Simulation summary

* orthorhombic zirconium titanate (ZrTiO₄) in Cmmm, no. 65: WC calculated Eg^dir 2.341 eV [measured: ZrTiO4 (alloy, Pbcn): band gap = 3.65 eV (diffuse reflectance at room temperature)]
* tetragonal SRO in I4/mcm, no. 140, +2% uniaxial strain parallel to [110]: LDA net magnetization 0.28 μB/atom [measured: unstrained SrRuO3 (orthorhombic perovskite, Pnma): saturation moment per atom = 0.32 μB (single crystal, magnetization)]